Tl2ZnI4 (P21): calculated and measured properties

Volume. Measurements give 38.66 Å³/atom (diffraction). Calculations give 38.79 Å³/atom with AM05, 40.96 Å³/atom with r2SCAN meta-GGA, 43.34 Å³/atom with PET-OMat-S (machine-learned potential), 43.15 Å³/atom with DFT (PBE), 38.71 Å³/atom with r2SCAN+rVV10 and 38.03 Å³/atom with PET-OMAD-S (machine-learned potential).